CaSb (P6_3/mmc) by r²SCAN => lattice parameter a 4.791 Å
Ge3SiC (Ima2) by r²SCAN => lattice parameter a 3.743 Å, lattice constant b 5.092 Å, unit-cell parameter c 18.80 Å, mass per unit volume 4.784 g/cm³, mean distance to the closest neighbouring atom 2.119 Å
Al6RhRu5 (Cmmm) by r²SCAN => lattice parameter a 4.213 Å, lattice constant b 12.64 Å, unit-cell parameter c 5.969 Å, mass per unit volume 8.045 g/cm³, mean distance to the closest neighbouring atom 2.576 Å
CrCsTe2 (R3m), -1% biaxial strain in the (0001) plane by GGA-PBEsol => lattice parameter a 4.085 Å, unit-cell parameter c 25.46 Å, mass per unit volume 5.960 g/cm³, mean distance to the closest neighbouring atom 2.974 Å, shortest Te–X distance (X in the first shell) 2.737 Å, largest Te–ligand distance in the first coordination shell 2.745 Å
VMn2 (Fd-3m) by GGA-PBEsol => lattice parameter a 6.493 Å, mass per unit volume 7.804 g/cm³, mean distance to the closest neighbouring atom 2.428 Å
SnZrHfTe6 (P3m1), -0.8% biaxial strain in the (11-20) plane by r2SCAN+rVV10 => lattice parameter a 4.008 Å, unit-cell parameter c 20.18 Å, mass per unit volume 6.787 g/cm³, mean distance to the closest neighbouring atom 2.904 Å, shortest Zr–X distance (X in the first shell) 2.906 Å, largest Zr–ligand distance in the first coordination shell 2.916 Å
CuPt3Ge6 (R-3m), +1% uniaxial strain along [0001] by r²SCAN => lattice parameter a 4.065 Å, unit-cell parameter c 36.89 Å, mass per unit volume 10.23 g/cm³, mean distance to the closest neighbouring atom 2.563 Å, shortest Pt–X distance (X in the first shell) 2.518 Å, largest Pt–ligand distance in the first coordination shell 2.690 Å
NbAu3Te4 (P-42m) by r²SCAN => lattice parameter a 6.140 Å, unit-cell parameter c 6.122 Å, mass per unit volume 8.593 g/cm³, mean distance to the closest neighbouring atom 2.720 Å
Ta4NiCu3Al4 (Amm2), at 10 GPa by r²SCAN => lattice parameter a 7.893 Å, lattice constant b 4.945 Å, unit-cell parameter c 8.353 Å, mass per unit volume 11.01 g/cm³, mean distance to the closest neighbouring atom 2.506 Å, average distance from the Ni site to its 12 nearest neighbors 2.623 Å
chalcopyrite CuBSe2 (I-42d) by HSE => lattice parameter a 5.322 Å, unit-cell parameter c 9.578 Å, mass per unit volume 5.688 g/cm³, mean distance to the closest neighbouring atom 2.160 Å, shortest B–X distance (X in the first shell) 2.078 Å, largest B–ligand distance in the first coordination shell 2.078 Å
Ni3IrZr2Si4 (P-4m2) by r²SCAN => lattice parameter a 3.846 Å, unit-cell parameter c 9.439 Å, mass per unit volume 7.888 g/cm³, mean distance to the closest neighbouring atom 2.386 Å
C4H20Cl6Ir2O6 (P-1), +0.8% biaxial strain in the (001) plane by r2SCAN+D3(BJ) => lattice parameter a 7.156 Å, lattice constant b 7.442 Å, unit-cell parameter c 8.484 Å, mass per unit volume 3.015 g/cm³, mean distance to the closest neighbouring atom 1.289 Å, shortest H–X distance (X in the first shell) 0.978 Å; vs observed: C4H20Cl6Ir2O6 (P-1): a = 7.144, b = 7.488, c = 8.636 Å (single crystal, 100 K, single-crystal X-ray diffraction, on the paper's own axes)
SnCa3F2 (Cmcm), at 2 GPa by HSE => lattice parameter a 8.898 Å, lattice constant b 11.45 Å, unit-cell parameter c 5.233 Å, mass per unit volume 3.450 g/cm³, mean distance to the closest neighbouring atom 2.439 Å, shortest Sn–X distance (X in the first shell) 3.293 Å
C5H12Cl2N4OZn (P-1), at 3 GPa by r2SCAN+D3(BJ) => lattice parameter a 6.872 Å, lattice constant b 7.762 Å, unit-cell parameter c 8.600 Å, mass per unit volume 2.096 g/cm³, mean distance to the closest neighbouring atom 1.241 Å, shortest Zn–X distance (X in the first shell) 1.942 Å; vs observed: C5H12Cl2N4OZn (P-1): a = 7.878, b = 7.895, c = 9.16 Å (single crystal, 100 K, single-crystal X-ray diffraction, on the paper's own axes)
Co2Ta (Fd-3m), at 12 GPa by GGA-PBEsol => lattice parameter a 6.554 Å, mass per unit volume 14.10 g/cm³, mean distance to the closest neighbouring atom 2.451 Å, shortest Ta–X distance (X in the first shell) 2.717 Å, largest Ta–ligand distance in the first coordination shell 2.838 Å, (V − V0)/V0 -3.967 %; vs observed: Co2Ta (α, MgZn2 type, P63/mmc) at ambient pressure: density = 12.73 g/cm³ (X-ray density, X-ray diffraction); Co2Ta (β, C15 Cu2Mg type, Fd-3m) at ambient pressure: a = 6.72 Å (high-temperature phase)
FeN (I4/mmm) by GGA-PBEsol => lattice parameter a 2.841 Å, unit-cell parameter c 4.003 Å, mass per unit volume 7.181 g/cm³, mean distance to the closest neighbouring atom 2.001 Å
AlZr3N (Cmcm), -0.8% biaxial strain in the (010) plane by r²SCAN => lattice parameter a 3.345 Å, lattice constant b 11.62 Å, unit-cell parameter c 8.915 Å, mass per unit volume 6.028 g/cm³, mean distance to the closest neighbouring atom 2.388 Å, shortest N–X distance (X in the first shell) 2.260 Å; vs observed: AlZr3N (Cmcm): a = 3.369, b = 11.498, c = 8.982 Å (single crystal, single-crystal X-ray diffraction, on the paper's own axes)
NbAlO4 (P2_12_12), -1% biaxial strain in the (100) plane by GGA-PBEsol => lattice parameter a 4.540 Å, lattice constant b 4.887 Å, unit-cell parameter c 5.433 Å, mass per unit volume 5.067 g/cm³, mean distance to the closest neighbouring atom 1.912 Å, shortest Al–X distance (X in the first shell) 1.865 Å
TaLaSrBaO6 (Cm), -1.5% uniaxial strain along [001] by HSE => lattice parameter a 10.32 Å, lattice constant b 6.078 Å, unit-cell parameter c 5.985 Å, mass per unit volume 6.848 g/cm³, mean distance to the closest neighbouring atom 2.146 Å, shortest La–X distance (X in the first shell) 2.355 Å
V2MgS4 (Fd-3m), spins parallel by GGA-PBEsol => lattice parameter a 10.12 Å, mass per unit volume 3.260 g/cm³, mean distance to the closest neighbouring atom 2.403 Å
Mg3YLu2Ir2Au (Amm2) by r²SCAN => lattice parameter a 4.003 Å, lattice constant b 12.64 Å, unit-cell parameter c 7.260 Å, mass per unit volume 9.878 g/cm³, mean distance to the closest neighbouring atom 2.801 Å
BaGeAs2O8 (C2/m) by r²SCAN => lattice parameter a 8.106 Å, lattice constant b 5.338 Å, unit-cell parameter c 7.812 Å, mass per unit volume 4.811 g/cm³, mean distance to the closest neighbouring atom 1.794 Å, angle β between the conventional lattice vectors a and c 95.03 °
tetra-auricupride (CuAu) by r²SCAN => lattice parameter a 2.858 Å, unit-cell parameter c 3.557 Å, mass per unit volume 14.89 g/cm³, mean distance to the closest neighbouring atom 2.692 Å, shortest Au–X distance (X in the first shell) 2.692 Å, largest Au–ligand distance in the first coordination shell 2.858 Å; vs observed: a = 2.8, c = 3.67 Å (diffraction); CuAu (tetra-auricupride, P4/mmm): density = 15.03 g/cm³
YNa2KCl6 (R3), -3% biaxial strain in the (0001) plane by HSE => lattice parameter a 6.939 Å, unit-cell parameter c 20.09 Å, mass per unit volume 2.299 g/cm³, mean distance to the closest neighbouring atom 2.703 Å, shortest Y–X distance (X in the first shell) 2.639 Å, largest Y–ligand distance in the first coordination shell 2.642 Å
C26H16 (P-1) by r2SCAN+D3(BJ) => lattice parameter a 6.305 Å, unit-cell parameter c 16.18 Å, mass per unit volume 1.459 g/cm³, mean distance to the closest neighbouring atom 1.157 Å, shortest C–X distance (X in the first shell) 1.083 Å, largest C–ligand distance in the first coordination shell 1.456 Å; vs observed: a = 6.292, b = 7.673, c = 16.424 Å (single crystal, 123 K, single-crystal X-ray diffraction, on the paper's own axes)
Cu2CdIn2Se5 (Cm) by r²SCAN => lattice parameter a 21.65 Å, lattice constant b 4.162 Å, unit-cell parameter c 5.855 Å, mass per unit volume 5.648 g/cm³, mean distance to the closest neighbouring atom 2.477 Å, angle β between the conventional lattice vectors a and c 105.6 °
C6F8O4 (P-1) by rVV10 => lattice parameter a 4.427 Å, unit-cell parameter c 9.839 Å, mass per unit volume 2.240 g/cm³, mean distance to the closest neighbouring atom 1.320 Å, shortest C–X distance (X in the first shell) 1.205 Å, largest C–ligand distance in the first coordination shell 1.487 Å
Mn2Li14O9 (P-3), +2% biaxial strain in the (0001) plane by HSE => lattice parameter a 5.914 Å, unit-cell parameter c 7.863 Å, mass per unit volume 2.447 g/cm³, mean distance to the closest neighbouring atom 1.906 Å, shortest O–X distance (X in the first shell) 1.874 Å, largest O–ligand distance in the first coordination shell 2.212 Å
Mg2BaAs2O8 (R-3) by HSE => lattice parameter a 5.001 Å, unit-cell parameter c 23.86 Å, mass per unit volume 4.469 g/cm³, mean distance to the closest neighbouring atom 1.843 Å
AlAu2Zr (Fm-3m) by GGA-PBEsol => lattice parameter a 6.574 Å, mass per unit volume 11.97 g/cm³, mean distance to the closest neighbouring atom 2.847 Å
ordered GeTe0.2Se0.8 (C2/m), at 3 GPa by r²SCAN => lattice parameter a 13.13 Å, lattice constant b 3.968 Å, unit-cell parameter c 9.709 Å, mass per unit volume 6.081 g/cm³, mean distance to the closest neighbouring atom 2.749 Å, average distance from the Ge site to its 6 nearest neighbors 2.805 Å
Ta2FeSi2 (P4/mbm), at 6 GPa by r²SCAN => lattice parameter a 5.842 Å, unit-cell parameter c 4.030 Å, mass per unit volume 11.44 g/cm³, mean distance to the closest neighbouring atom 2.381 Å, shortest Fe–X distance (X in the first shell) 2.250 Å, largest Fe–ligand distance in the first coordination shell 2.250 Å